Q: What does r2SCAN give for TaHfMoRh [P4mm]?
A: The 300 K lattice-scattering resistivity in the basal plane is 15.17 μΩ·cm, the phonon-limited electrical resistivity ρ_c at 300 K is 30.65 μΩ·cm, the electron-phonon coupling parameter is 0.223 and the electron mean free path (EMFP) at 300 K is 14.82 nm.

Task: estimate the RPA@r2SCAN result for HfNi [P4/nmm].
Answer: formation energy -0.3 eV atom⁻¹
In experiments on HfNi (Cmcm), the formation enthalpy is -96.6 kJ/mol, or -0.5006 eV/atom (298 K, direct synthesis calorimetry).

Q: What does HSE12s+SOC give for Ti₄TaWAl₆ [C2/m]?
A: The calculated E_g is 0.0 eV.

Task: estimate the HSE06 result for β-MgAgSb.
Answer: lowest zone-centre optic mode frequency (negative when imaginary) 46.37 1/cm

Task: estimate the BLYP result for Ir₂CuAl [P4mm].
Answer: formation energy -0.2 eV atom⁻¹

Q: What does MACE-MPA-0 (machine-learned potential) give for HfCrAg [P4/nmm]?
A: The B_0 is 107 GPa.

Task: estimate the HSE06 result for CdZnSi₂SbP₃ [P1].
Answer: calculated E_g 1.6 eV

Q: What does r2SCANh give for Al₂In₂NPAs₂ [Amm2] (remark: doubtful: it includes the strain energy of another functional's geometry)?
A: The energy relative to the composition-weighted average of Al₄NPAs₂ and In₄NPAs₂ in their Amm2 forms is -13.92 meV atom⁻¹.

Q: What does optPBE-vdW give for PdGeSe4 [P2/m]?
A: The electronic density of states near the Fermi level (within about 0.2 eV) is 0.208 states/eV per atom.

Task: estimate the HSE06 result for Cd₇S₄TeSe₂ [Cm].
Answer: calculated E_g 1.2 eV

Q: What does HSE06 give for In₄Ni₄BiSb₃ [P4̄3m]?
A: The electronic density of states near the Fermi level (within about 0.4 eV) is 0.339 states/eV per atom.

Task: estimate the r2SCAN result for HfIn5Pt4 [C2/m].
Answer: longitudinal wave velocity of the polycrystalline aggregate 3.937 km s⁻¹, transverse acoustic velocity v_T in polycrystalline form 1.958 km s⁻¹ and Debye temperature from elastic wave velocities 240.0 K

Q: What does r2SCAN give for ScHfP₂ [I4₁/amd]?
A: The unit-cell parameter a is 5.251 Å, the lattice parameter c is 10.55 Å, the calculated density is 6.516 g/cm³ and the mean distance to the closest neighbouring atom is 2.626 Å.

Q: What does r2SCAN give for MgZnO2 [P3m1] (+3% uniaxial strain along [0001])?
A: The E_strain is 4.142 meV atom⁻¹ and the uniaxial tensile stress (negative in compression) is 4.096 GPa.

Q: What does PBEsol give for LiTaRuSn [F4̄3m]?
A: The B_0 is 175 GPa.

Task: estimate the HSE06 result for LaInSeS [Pm] (remark: without LO-TO splitting).
Answer: maximum zone-center phonon frequency (no LO-TO splitting) 205 1/cm

Q: What does r2SCAN+rVV10 give for Na₂AgCl₃ [Immm]?
A: The calculated E_g is 3.0 eV.

Q: What does PBEsol give for CaCdAl8O14 [C2]?
A: The B_0 is 127 GPa.

Q: What does r2SCAN give for Sc₂YN₃ [Cmcm]?
A: The hole effective mass (harmonic mean over directions) is 0.377 m_e.

Task: estimate the r2SCAN result for Sr₂Ni₂Ru₂Si₃Ge [C2] ((001) in-plane biaxial strain of -0.75%).
Answer: lowest zone-centre optic mode frequency (negative when imaginary) 118.2 1/cm

Q: What does PBEsol give for Na₂LiSb [P6₃/mmc]?
A: The single-crystal elastic constant C13 is 7.89 GPa, the single-crystal elastic constant C33 is 49.46 GPa, the single-crystal elastic constant C44 is 13.48 GPa, the VRH Poisson's ratio is 0.200, the longitudinal wave velocity of the polycrystalline aggregate is 4.061 km s⁻¹ and the transverse acoustic velocity v_T in polycrystalline form is 2.486 km s⁻¹.

Q: What does HSE06 give for KAg₃ZrSe₄ [P4̄3m] (under uniaxial strain of +0.8% in the [110] direction) (remark: without LO-TO splitting)?
A: The maximum zone-center phonon frequency (no LO-TO splitting) is 283 1/cm.

Q: What does HSE06 give for FrGe₂F₅ [I4/mmm]?
A: The formation energy is -2.1 eV atom⁻¹.

Q: What does Tersoff (force field) give for ordered Ge₀.₂Si₀.₈ [I4̄m2]?
A: The volume is 21 Å3/atom.